| Compound | Space group | System | observed | Theory | Result |
|---|---|---|---|---|---|
| calcite-type VBO3 | - | start: HSE06 | - | G0W0 from HSE06 | HSE06+G0W0 band gap 3.68 eV; smallest same-spin direct gap from G0W0 on top of HSE06 3.74 eV; splitting between majority- and minority-spin conduction band edges in HSE06-based G0W0 1.09 eV; energy separation between spin-up and spin-down valence band maxima from one-shot GW on HSE06 2.16 eV |
| Pb2CdTeO6 | P2_1/c | - | - | DFT (PBE) | computed bandgap 1.72 eV |
| CsTlF2 | P21/m | - | - | r2SCAN+rVV10 | shear modulus μ 11 GPa; Young's modulus E 29 GPa |
| Rb2SiO3 | Cmcm | - | - | DFT (PBE) | ρ 3.57 g/cm^3; energy above the convex hull of competing phases 30 meV atom⁻¹; cohesive energy Ec 4.83 eV per atom |
| MnCrO3 | Ibca | - | - | r2SCAN meta-GGA | largest local moment 3.27 μ_B; saturation magnetization 0.00 T; min(E_non-FM) − EFM -4.3 meV per magnetic atom |
| Cs2PtI6 | Fm-3m | - | - | r2SCAN+rVV10 | ρ 5.58 g/cm^3; energy above the convex hull of competing phases -77 meV atom⁻¹; cohesive energy Ec 2.79 eV per atom |
| half-Heusler NaMgP | F-43m | - | - | r2SCANh | ΔHf -0.69 eV per atom |
| BaPbTiO4 | P2_1 | - | - | r2SCAN meta-GGA | volume 18.2 Å³/atom |
| Mn3CrO6 | Ibca | - | - | r2SCAN+U | largest local moment 3.43 μ_B; saturation magnetization 1.68 T; absolute value of the spin polarization at EF 100 %; min(E_non-FM) − EFM 7 meV per magnetic atom |
| RbAgCrO4 | P1 | - | - | r2SCAN meta-GGA | computed bandgap 1.86 eV |
| spinel Na2MoO4 | - | - | density = 3.6 g/cm³ (cubic, H1_1 type) | r2SCAN meta-GGA | ρ 3.67 g/cm^3; energy above the convex hull of competing phases -103 meV atom⁻¹; cohesive energy Ec 4.97 eV per atom |
| Rb2TeSe2 | Cmc2_1 | - | - | r2SCAN+rVV10 | magnetization M 0.00 μB per atom |
| Ta2O5 | C2 | - | Ta2O5 (orthorhombic): density = 8.02 g/cm³ (theoretical density); Ta2O5 (phase not stated): cohesive energy = 7.16 eV per atom (atomization enthalpy at 298 K, from measured heats, thermochemical cycle) | r2SCAN meta-GGA | ρ 9.34 g/cm^3; energy above the convex hull of competing phases 413 meV atom⁻¹; cohesive energy Ec 6.98 eV per atom |
| Cs3BaClF4 | I4/mcm | - | - | r2SCAN meta-GGA | ρ 4.09 g/cm^3; cohesive energy Ec 3.97 eV per atom |
| AgAuCd2 | Fm-3m | - | - | the RPA on formation and cohesion (on PBEsol's orbitals) | E_coh (RPA) 2.11 eV per atom; energy of formation from the elements within the RPA -0.16 eV per atom |
| ScWRe | Imma | - | - | r2SCAN meta-GGA | magnetization M 0.00 μB per atom |
| GdScTa2B6 | Pm | - | - | r2SCAN meta-GGA | ρ 8.94 g/cm^3; cohesive energy Ec 6.88 eV per atom; DOS(EF) 0.22 per eV per atom |
| RbCr(SO4)2 | C2/m | - | RbCr(SO4)2 (P-3): saturation moment per atom = 0.25 μB (powder, 1.8 K, magnetisation against field) | r2SCAN meta-GGA | magnetization M 0.00 μB per atom |
| BaIrF6 | R-3 | - | - | r2SCAN meta-GGA | ρ 6.43 g/cm^3; energy above the convex hull of competing phases -118 meV atom⁻¹; cohesive energy Ec 4.53 eV per atom |
| ScTi2Zn2 | I4/mmm | - | - | DFT (PBE) | magnetization M 0.00 μB per atom |
| Ge2W5As2Te10 | P3m1 | - | - | r2SCAN+rVV10 | ΔHf -0.05 eV per atom |
| Na3GeO3 | R-3 | - | - | r2SCAN meta-GGA | ΔHf -1.77 eV per atom |
| BrCl | P-1 | - | - | HSE06 hybrid DFT | computed min. direct gap 1.88 eV |
| Ca3Cu2O4Br2 | I4/mmm | - | - | r2SCAN linear response | spin-wave bandwidth (linear response) 557 meV; linear-response Curie–Weiss temperature ΘCW -311 K; spin-wave velocity (linear response) 172.7 km s⁻¹ |